DFT results

r2SCAN meta-GGA gives RaSrBr4 in R-3m (ε_biax = +3% in the (0001) plane) a min. optical phonon freq. at Γ (imag. as negative) of 39.59 cm⁻¹, a mean high-frequency relative permittivity of 3.014, a n_avg (long-wavelength limit, mean over directions) of 1.736 and a birefringence n∥ − n⊥ relative to the optic axis of -0.004.

r2SCAN meta-GGA gives Pb4SSe2Te in C2/m (remark: doubtful) a reciprocal of the direction-averaged inverse hole effective mass of 0.148 m_0.

vdW-DF predicts that ordered Sc0.25Al0.75N in R3m (ε_biax = +1.5% in the (0001) plane) has a strain energy per atom of 6.158 meV atom⁻¹ and a ⟨σ∥⟩ (tension positive) of 5.391 GPa.

GGA-PBEsol gives ordered Ga0.25Al0.75As0.25Sb0.75 in R3m (remark: without LO-TO splitting) a highest phonon wavenumber at q = 0 (without LO–TO splitting) of 351 cm⁻¹.

HSE06 hybrid DFT predicts that MgCd2Se3 in Cmc21 (-2% biaxial strain in the (001) plane) has a largest Cd–ligand distance in the first coordination shell of 2.654 Å and a perpendicular strain ε⊥ along the (001) normal of 1.716 %.

optB88-vdW predicts that CaLiZrIn in F-43m (remark: without LO-TO splitting) has a highest phonon wavenumber at q = 0 (without LO–TO splitting) of 287 cm⁻¹.

PBEsol+DMFT predicts that NiGaP in F-43m has a largest long-lived d-shell local moment in the paramagnetic state of 0.033 Bohr magnetons, a maximum equal-time d-shell moment of 0.979 Bohr magnetons and a quasiparticle mass renormalisation of 1.112.

HSE06 hybrid DFT gives ScPd5Sb in P4/mmm a V/N of 17.1 Å³ per atom.

GGA-PBEsol predicts that K3NbO4 in I4/mmm has a crystallographic density Dx of 3.611 g/cc, a mean NN distance of 2.211 Å, an a of 4.645 Å, a lattice parameter c of 11.69 Å and a mean distance between the potassium site and the 6 closest atoms of 2.663 Å.

Tersoff (force field) predicts that gallium mononitride (GaN) (-1.2% [1-100] uniaxial strain) has a V/N of 11.3 Å³ per atom. Measurements on unstrained GaN (P63mc) find a volume of 11.52 Å³/atom (diffraction).

r²SCAN+rVV10 predicts that BaIrNiCu in R3m (+0.8% biaxial strain in the (0001) plane) has a near-Fermi-level density of states (DOS, window half-width ≈ 0.2 eV) of 0.534 states/eV per atom, a strain energy per atom of 2.484 meV atom⁻¹ and a ⟨σ∥⟩ (tension positive) of 2.369 GPa.

MACE-MPA-0+D3(BJ) (machine-learned potential) gives InHOSe in P2_1/m a V/N of 17.1 Å³ per atom.

GGA-PBEsol predicts that MoCo5 in P-62m has a formation enthalpy of 0.00 eV atom⁻¹.

HSE06 hybrid DFT gives ordered In0.25Ga0.75As0.5Sb0.5 in Amm2 a V/N of 27.2 Å³ per atom.

PET-OMAD-S+D3(BJ) (machine-learned potential) gives CsMgAgS2 in Cmme (ε_biax = -3% in the (010) plane) a strain energy per atom of 8.201 meV atom⁻¹ and a ⟨σ∥⟩ (tension positive) of -1.896 GPa.

vdW-DF-cx gives Rb4AuBr3 in Cmmm a formation enthalpy of -1.64 eV atom⁻¹.

BEEF-vdW predicts that Ru2Pt3 in R-3m (+0.8% biaxial strain in the (0001) plane) has a V/N of 15.3 Å³ per atom.

GGA-PBEsol predicts that silver aluminium diselenide (AgAlSe2) in P3m1 (at the lattice parameters of AgAlS2) has a calculated band-gap energy of 0.92 eV. In experiments on unstrained AgAlSe2 (chalcopyrite, I-42d), the band gap is 2.55 eV.

GGA-PBEsol predicts that Ba2SnF8 in C2/m has an arithmetic mean of the Voigt and Reuss shear moduli of 13.49 GPa, an E_VRH of 37.02 GPa, a highest Gamma-point phonon wavenumber of the calculated cell of 577.6 cm⁻¹, a ν (Hill average) of 0.372, a longitudinal acoustic velocity (polycrystalline average) of 3.819 km s⁻¹ and a polycrystalline transverse sound velocity of 1.723 km s⁻¹.

r²SCAN+rVV10 predicts that HfIr2Si2 in I4/mmm has a formation enthalpy of -0.90 eV atom⁻¹.

PET-OMAD-S (machine-learned potential) predicts that ScCu4Cd in F-43m has a min. optical phonon freq. at Γ (imag. as negative) of 104.9 cm⁻¹.

rev-vdW-DF2 predicts that TeS2 in R-3m (+1.2% uniaxial strain along [11-20]) has a min. optical phonon freq. at Γ (imag. as negative) of 82.74 cm⁻¹.

vdW-DF-C09 predicts that NaAlPoTe in Ima2 has an effective mass of electrons of 0.26 m_0.

PET-MAD-S 1.6+D3(BJ) (machine-learned potential) gives YTeBr in Pmmn (ε_biax = +1% in the (001) plane) (remark: without LO-TO splitting) a highest phonon wavenumber at q = 0 (without LO–TO splitting) of 193 cm⁻¹.

HSE06 hybrid DFT predicts that InGaBSb3 in Cm (remark: doubtful: it includes the strain energy of another functional's geometry) has a formation enthalpy of 0.08 eV atom⁻¹.

r2SCAN meta-GGA predicts that wurtzite magnesium selenide in P6_3mc (ε_biax = +1% in the (0001) plane) has a perpendicular strain ε⊥ along the (0001) normal of -0.917 %.

r2SCAN meta-GGA predicts that RhIn2 in Fm-3m has a V/N of 21.1 Å³ per atom.

AM05 gives Sc6WO12 in R-3 a mean high-frequency relative permittivity of 5.317, a n_avg (long-wavelength limit, mean over directions) of 2.306 and a birefringence n∥ − n⊥ relative to the optic axis of -0.055.

r2SCAN meta-GGA gives SrTaIr in P4/nmm an a of 4.518 Å, a lattice parameter c of 7.543 Å, a crystallographic density Dx of 9.938 g/cc and a mean NN distance of 2.875 Å.

r²SCAN+D3(BJ) predicts that elemental fluorine (F) in C2/m (under 4.5 GPa) (remark: doubtful) has a calculated band-gap energy of 3.06 eV.

MACE-MPA-0 (machine-learned potential) predicts that YNaSSe in Cmmm has a V/N of 24.3 Å³ per atom.

OFR2 gives Ta2NbGeSi5 in C2 (remark: doubtful: it includes the strain energy of another functional's geometry) a formation enthalpy of -0.43 eV atom⁻¹.